First-principles data

Measurements on BaRuO3 (Pm-3m) find a saturation moment per atom of 0.16 μB (3C cubic perovskite).
Task: estimate the LDA result for cubic barium ruthenate.
Answer: net magnetization 0.29 Bohr magnetons per atom